Simulation summary

At the PBE0@PBE level, a two-dimensional crystal of 2H-WTe2 (3 monolayers) shows an ionisation energy of 5.1 eV.
According to DFT-r2SCAN, PtPd3SiGe3 in Imm2, No. 44 has an E_f of -0.4 eV/atom.
At the DFT-PBEsol level, an orthorhombic NiGe(001) slab (thickness t = 8.6 Å) shows a mean distance to the closest neighbouring atom of 2.333 Å, a z_max − z_min of the slab's atomic positions of 7.454 Å and a smallest interatomic separation of 2.323 Å.
At the DFT-PBEsol level, strontium-site barium (Ba_Sr) in Pb3SrS2Se2 in R-3m, No. 166 (1 in every 4 substituted) shows a lattice parameter along the a axis of 4.285 Å, a cell parameter along the c axis of 41.94 Å, a mean dopant–neighbour distance over the 6 closest atoms of 3.164 Å and a change in average atomic volume of 1.157 %.
According to MACE-MPA-0 (machine-learned potential), Al3GaMg6O12 in Cm, No. 8 has an E_f of -2.7 eV/atom.
At the RPBE level, a neutral gallium vacancy (V_Ga) (site 2 of 2) in defect chalcopyrite Ga2MnS4 (35-atom supercell, elemental reference states) (remark: doubtful: it includes the strain energy of another functional's geometry) shows an E_f of 3.6 eV.
According to DFT-PBE, the (11-20) surface of YScInN3 in P3m1 (5.0 Å film) has an EA of 3.1 eV.
At the DFT-PBEsol level, a thin film exposing the (110) face of CdTe (around 14 angstroms thick, outermost tellurium swapped out for sulfur) shows an EA of 4.5 eV.
According to DFT-PBEsol, L12 Fe3Pt in Pm-3m has a N(E) within ~0.4 eV of E_F of 1.109 states/eV per atom, a spin polarization near the Fermi level of -40.74 % and a highest spin moment of any atom of 2.688 μ_B. Experimentally, Fe3Pt (Pm-3m) has an ordered moment of 2.7 μB (for Fe).
According to PBE+D3(BJ), WNbS3Se in Pmm2, No. 25 has a mass density of 6.715 g/cm3, a mean distance to the closest neighbouring atom of 2.437 Å, a lattice parameter along the a axis of 3.264 Å, a unit-cell edge length b of 12.11 Å, a cell parameter along the c axis of 5.653 Å and an average distance d_avg from Se to the 3 nearest atoms of 2.557 Å.
At the DFT-r2SCAN level, the (110) surface of RuCuAl in F-43m (7.9 Å film) shows a mean distance to the closest neighbouring atom of 2.432 Å, a z_max − z_min of the slab's atomic positions of 6.601 Å and a smallest interatomic separation of 2.375 Å.
At the DFT-PBE level, an Al4Ti(001) slab in C2/m, No. 12 (thickness t = 10.2 Å) shows a N(E) within ~0.2 eV of E_F of 0.644 states/eV per atom.